Computed values

Formula & Space group & Case & Theory & Remark & Volume [A^3/atom] & lab value \\
\hline
Bi2FeAlO6 & R-3 & +2% biaxial strain in the (0001) plane & DFT-PBE & - & 12 & - \\
MnZn & Pm-3m & - & DFT-r2SCAN & doubtful & 14 & volume 14.47 Å³/atom (diffraction) \\